{"formula": "SiH3F", "sg": "P2_1/c", "xc": "r2SCAN+rVV10", "splitting of the top two valence bands [eV]": 0.00}
{"formula": "CsYHgI6", "sg": "C2", "xc": "r2SCAN+rVV10", "EFG V_zz (Cs) [×10²¹ V/m²]": 1.86, "asymmetry parameter of the electric field gradient at Cs": 0.89, "magnitude of the Cs quadrupole coupling constant [MHz]": 0.154, "highest ν_NQR(Cs) [MHz]": 0.030, "EFG V_zz (Y) [×10²¹ V/m²]": -5.55, "asymmetry parameter of the electric field gradient at Y": 0.03}
{"formula": "IrAl6Si2", "sg": "P-62m", "xc": "DFT-r2SCAN", "abs. cross section per particle volume (small sphere in water, 400–700 nm) [μm²/μm³]": 6.8, "abs. cross section per particle volume (small sphere in water, 700–1350 nm) [μm²/μm³]": 3.8}
{"formula": "Sr3Ir2O7", "sg": "P2/c", "xc": "DFT-HSE06", "calculated E_g [eV]": 1.34, "expt.": "Sr3Ir2O7 (Ruddlesden-Popper n=2, Ccce): band gap 0.1 eV (single crystal, 10 K, reflectance and ellipsometry)"}
{"formula": "BaSrMgBi2", "sg": "Cmc2_1", "xc": "r2SCAN+rVV10", "elastic modulus c11 [GPa]": 72.1, "elastic modulus c12 [GPa]": 26.4, "elastic modulus c13 [GPa]": 20.8, "elastic modulus c22 [GPa]": 56.5, "elastic modulus c23 [GPa]": 18.8, "elastic modulus c33 [GPa]": 33.7}
{"formula": "Ba2CaS2I2", "sg": "I4/mmm", "xc": "r2SCAN+rVV10", "ab-plane hole mass [m_0]": 0.59}
{"formula": "Y5Si3C", "sg": "P6_3/mcm", "xc": "DFT-r2SCAN", "lightness (L*)": 73, "CIE 1976 a* coordinate": -7, "CIE b*": 4, "CIELAB chroma C*": 8}
{"formula": "Y4Se3S", "sg": "Pm-3m", "xc": "DFT-r2SCAN", "EFG V_zz (Se) [×10²¹ V/m²]": -0.13, "asymmetry parameter of the electric field gradient at Se": 0.00, "EFG V_zz (S) [×10²¹ V/m²]": 0.00}
{"formula": "BaTm2CoO5", "sg": "Pnma", "xc": "r2SCAN+U", "effective mass of electrons [m_0]": 6.40}
{"formula": "C12H10F3N3O", "sg": "P-1", "xc": "DFT-HSE06", "calculated minimum vertical gap between the valence and conduction bands [eV]": 4.73, "calculated band gap with SOC [eV]": 4.74}
{"formula": "La2Al3Ge", "sg": "R-3m", "xc": "DFT-r2SCAN", "lightness (L*)": 81, "CIE 1976 a* coordinate": 0.00, "CIE b*": -1, "CIELAB chroma C*": 1}
{"formula": "BeSiAsP", "sg": "Cc", "xc": "DFT-r2SCAN", "effective mass m_n* for electrons 3° away from the c axis [m_0]": 0.31, "electron m* (∥ b) [m_0]": 0.40, "m_e* (3° from a*) [m_0]": 0.44}